DFT-r2SCAN gives orthorhombic MgPdRh2O6 in Cmmm, orthorhombic (remark: has imaginary modes; without LO-TO splitting) an ω_max(Γ) of 756 cm^-1.

DFT-r2SCAN gives orthorhombic KLaSi(CN2)4 in P21212, orthorhombic (remark: without LO-TO splitting) an ω_max(Γ) of 2286 cm^-1.

r2SCAN+rVV10 gives hexagonal NpCl3 in P63/m, hexagonal (remark: without LO-TO splitting) an ω_max(Γ) of 264 cm^-1.

r2SCAN+rVV10 predicts that leiteite ZnAs2O4 (remark: without LO-TO splitting) has an ω_max(Γ) of 803 cm^-1. In the lab, it shows a highest zone-centre phonon of 807 cm⁻¹ (monoclinic leiteite, single crystal, polarised Raman microscopy).

DFT-r2SCAN gives monoclinic Li2PbO3 in C2/c, monoclinic (remark: without LO-TO splitting) an ω_max(Γ) of 570 cm^-1.

DFT-r2SCAN predicts that rhombohedral KBe2(BO3)F2 in R-3c, rhombohedral (remark: without LO-TO splitting) has an ω_max(Γ) of 1313 cm^-1.

DFT-r2SCAN predicts that monoclinic Cu2Ta4O11 in C2/c, monoclinic (remark: without LO-TO splitting) has an ω_max(Γ) of 907 cm^-1.

DFT-r2SCAN gives monoclinic CaHf(AsO4)2 in C2/m, monoclinic (remark: has imaginary modes; without LO-TO splitting) an ω_max(Γ) of 953 cm^-1.

r2SCAN+rVV10 predicts that monoclinic Sn4SeS5 in C2/m, monoclinic (remark: without LO-TO splitting) has an ω_max(Γ) of 287 cm^-1.

DFT-r2SCAN predicts that cubic ZrFeIrAl in F-43m, cubic (remark: without LO-TO splitting) has an ω_max(Γ) of 296 cm^-1.

DFT-r2SCAN gives monoclinic NbSbO5 in C2/c, monoclinic (remark: without LO-TO splitting) an ω_max(Γ) of 912 cm^-1.

r2SCAN+U gives Sr3YCr2O8 in P1 (remark: without LO-TO splitting) an ω_max(Γ) of 735 cm^-1.

DFT-r2SCAN gives trigonal BiInTeO6 in P-31c, trigonal (remark: without LO-TO splitting) an ω_max(Γ) of 689 cm^-1.

DFT-r2SCAN gives SrCr2As2 in I4/mmm (remark: without LO-TO splitting) an ω_max(Γ) of 256 cm^-1.

DFT-r2SCAN predicts that rock salt ScSe (remark: without LO-TO splitting) has an ω_max(Γ) of 237 cm^-1.

r2SCAN+rVV10 gives Ba2SrCaTe4 in P2/m (remark: without LO-TO splitting) an ω_max(Γ) of 169 cm^-1.

r2SCAN+U predicts that cubic BaVO3 (remark: has imaginary modes; without LO-TO splitting) has an ω_max(Γ) of 488 cm^-1.

r2SCAN+rVV10 gives Ba2Sr2Bi2O in I4/mmm (remark: without LO-TO splitting) an ω_max(Γ) of 248 cm^-1.

DFT-r2SCAN predicts that CaZrV2O8 in I-4m2 (remark: without LO-TO splitting) has an ω_max(Γ) of 921 cm^-1.

DFT-r2SCAN predicts that rhombohedral HoAl3(BO3)4 in R32, rhombohedral (remark: without LO-TO splitting) has an ω_max(Γ) of 1349 cm^-1.

r2SCAN+rVV10 gives monoclinic Sc3AsTe3 in P21/m, monoclinic (remark: without LO-TO splitting) an ω_max(Γ) of 274 cm^-1.

DFT-r2SCAN gives Nb4SiSe8 in R3m (remark: without LO-TO splitting) an ω_max(Γ) of 362 cm^-1.

r2SCAN+U gives monoclinic NiSn3(PO4)4 in Pm, monoclinic (remark: has imaginary modes; without LO-TO splitting) an ω_max(Γ) of 1245 cm^-1.

r2SCAN+U predicts that Sr3Mn2TaO9 in P-3m1 (remark: without LO-TO splitting) has an ω_max(Γ) of 865 cm^-1.

DFT-r2SCAN predicts that hexagonal NaLiCO3 in P-62m, hexagonal (remark: has imaginary modes; without LO-TO splitting) has an ω_max(Γ) of 1565 cm^-1.

DFT-r2SCAN predicts that cubic Ba2YbSbO6 in Fm-3m, cubic (remark: without LO-TO splitting) has an ω_max(Γ) of 753 cm^-1.

DFT-r2SCAN gives Ni2AuSn4 in R-3m (remark: without LO-TO splitting) an ω_max(Γ) of 202 cm^-1.

r2SCAN+U+rVV10 gives monoclinic FeF6 in C2/c, monoclinic (remark: has imaginary modes; without LO-TO splitting) an ω_max(Γ) of 1037 cm^-1.

DFT-r2SCAN gives calcium ferrite-type SrSc2O4 (remark: without LO-TO splitting) an ω_max(Γ) of 645 cm^-1.

r2SCAN+rVV10 gives orthorhombic Sr2AlSbTe5 in Cmc21, orthorhombic (remark: without LO-TO splitting) an ω_max(Γ) of 353 cm^-1.

DFT-r2SCAN gives Sc2O2Te in I4/mmm (remark: without LO-TO splitting) an ω_max(Γ) of 561 cm^-1.

DFT-r2SCAN gives rhombohedral pyrochlore La3Zn2Sb3O14 (remark: has imaginary modes; without LO-TO splitting) an ω_max(Γ) of 748 cm^-1.